Computed values

r²SCAN+rVV10 gives tetragonal CuAuCdGeTe4 [I-4, #82] an energy of formation of -0.2 eV per atom.
DFT (LDA) predicts that tetragonal Hf3RuGa2 [P4/mmm, #123] has an energy of formation of -0.5 eV per atom.
r²SCAN+D3(BJ) predicts that δ-gallium(II) selenide has a calculated band gap of 1.5 eV. When GaSe (P63mc) is measured, the band gap is 3.5 eV (film, 1 layer, 77 K, scanning tunnelling spectroscopy).
DFT-r2SCAN gives ScInNb2O8 [P2] a density of 5.502 g/cm³, a mean distance to the nearest neighbour of 1.948 Å, a lattice constant a of 4.849 Å, a lattice constant b of 5.749 Å, a lattice constant c of 5.128 Å and a β of the conventional cell of 91.05 °.
PET-OMAD-S (machine-learned potential) gives PtS [P42/mmc] a shear modulus (Hill average) of 29.22 GPa, a Young's modulus (Hill average) of 81.76 GPa, an elastic constant C11 of 183.2 GPa, an elastic constant C12 of 66.98 GPa, an elastic constant C13 of 129.3 GPa and an elastic constant C33 of 290.9 GPa.
DFT (LDA) predicts that orthorhombic CaSn2Se3 [Immm, #71] has an energy of formation of -0.9 eV per atom.
DFT (LDA) predicts that rhombohedral CaZn3SeTe3 [R3m, #160] has a volume of 29 Å³ per atom.
DFT-HSE06 predicts that BaSrPt [I4mm] has an energy of formation of -0.6 eV per atom.
r²SCAN-L gives CsCl-type CoGa ((111)-plane biaxial strain: +3%) a density of states within about 0.2 eV of the Fermi level of 0.737 states/eV per atom, a mean Fermi velocity of 2.446 10⁵ m/s, an energy relative to the unstrained cell of 22.06 meV/atom and a mean in-plane stress, positive in tension of 10.64 GPa.
DFT-HSE06 predicts that orthorhombic Mg4SnTe5 [Immm, #71] has a volume of 27 Å³ per atom.
DFT-PBEsol predicts that hexagonal TiCu2 [P6/mmm, #191] has an elastic constant C13 of 81.88 GPa, an elastic constant C33 of 258.7 GPa, an elastic constant C44 of 43.11 GPa, a Poisson's ratio (Hill average) of 0.315, a longitudinal speed of sound in a polycrystal of 5.611 km/s and a transverse speed of sound in a polycrystal of 2.918 km/s.
DFT-PBEsol gives orthorhombic Sr2ZnO3 [Immm, #71] (remark: without LO-TO splitting) a top optical phonon of 447 cm⁻¹.
PET-OMat-S (machine-learned potential) predicts that tetragonal Ni4BC [P4/mmm, #123] (constrained to the Ag4BC lattice) has a lowest optical phonon at the zone centre (negative if imaginary) of -283.0 cm⁻¹.
PET-OMat-S+D3(BJ) (machine-learned potential) gives wurtzite H4NF a volume of 10 Å³ per atom. When H4NF (P63mc) is measured, the volume is 10.17 Å³/atom (diffraction).
DFT-r2SCAN gives rhombohedral NaLa2NbO6 [R3, #146] an energy of formation of -3.2 eV per atom.
DFT (LDA) gives hexagonal MoPd3 [P63/mmc, #194] a volume of 14 Å³ per atom.
DFT-r2SCAN gives trigonal KRhSe2 [P-3m1, #164] a lowest optical phonon at the zone centre (negative if imaginary) of 100.8 cm⁻¹, a mean lattice thermal conductivity at 300 K of 7.454 W/(m K), a lattice thermal conductivity across the c axis at 300 K of 9.785 W/(m K), a lattice thermal conductivity along the c axis at 300 K of 2.790 W/(m K) and a mean lattice thermal conductivity at 300 K with a single isotope of each element of 7.672 W/(m K).
DFT-PBEsol predicts that Cu6GaGe [P-6m2] has a density of states within about 0.2 eV of the Fermi level of 0.316 states/eV per atom.
DFT-HSE06 predicts that tetragonal NiIn2 [I4/mcm, #140] has a bulk modulus of 83 GPa.
DFT-HSE06 predicts that tetragonal Ti3ReAu2 [P4/mmm, #123] has an elastic constant C13 of 104.8 GPa, an elastic constant C33 of 195.7 GPa, an elastic constant C44 of 83.02 GPa, a largest spin moment on one atom of 0.880 μB, a Poisson's ratio (Hill average) of 0.301 and a longitudinal speed of sound in a polycrystal of 4.519 km/s.
DFT-r2SCAN gives hexagonal AuRh3 [P-6m2, #187] (constrained to the IrRh3 lattice) a resistivity at 300 K of 18 μΩ cm.
DFT-PBEsol predicts that orthorhombic TaNb3Au6 [Amm2, #38] has a density of states within about 0.4 eV of the Fermi level of 0.704 states/eV per atom, a shear modulus (Hill average) of 60.56 GPa, a Young's modulus (Hill average) of 164.6 GPa, a highest zone-centre vibration of the computed cell of 203.8 cm⁻¹, an energy of mixing from Nb2Au3 and Ta2Au3 in the I4/mmm structure of -0.807 meV/atom and a Poisson's ratio (Hill average) of 0.359.
PET-OMat-S (machine-learned potential) gives tetragonal gallium vanadate (GaVO4) [I-4, #82] a bulk modulus of 13 GPa.
DFT-r2SCAN gives KScPo2 [P63/mmc] (remark: without LO-TO splitting) a top optical phonon of 226 cm⁻¹.
DFT-r2SCAN gives monoclinic NbNi4Ga [C2/m, #12] ((010) plane strained biaxially by +2%, remaining dimensions unchanged) a density of states within about 0.2 eV of the Fermi level of 0.705 states/eV per atom, an energy relative to the unstrained cell of 12.09 meV/atom and a mean in-plane stress, positive in tension of 7.484 GPa.
rigid-ion Morse (force field) gives monoclinic BaSr2NiO4 [C2/c, #15] a transverse speed of sound in a polycrystal of 2.356 km/s and an elastic Debye temperature of 304.9 K.
DFT-PBEsol predicts that triclinic Be2Al2Si2P5N [P1, #1] has a volume of 16 Å³ per atom.
HISS gives PbZn4S2Se3 [R3m] (remark: without LO-TO splitting) a top optical phonon of 340 cm⁻¹.
rMGGAC gives trigonal Ga2B4As3Sb3 [P3m1, #156] ((0001)-plane biaxial strain: +1%) a calculated band gap of 0.8 eV.
r²SCAN+D3(BJ) gives tetragonal Rb2CdGeSe4 [I-42m, #121] (remark: without LO-TO splitting) a top optical phonon of 274 cm⁻¹.
DFT-r2SCAN gives WRhNi4 [F-43m] a volume of 12 Å³ per atom.
DFT-r2SCAN gives cubic LaZn [Pm-3m, #221] (constrained to the LuZn lattice) a density of states within about 0.2 eV of the Fermi level of 0.812 states/eV per atom and a mean Fermi velocity of 5.710 10⁵ m/s.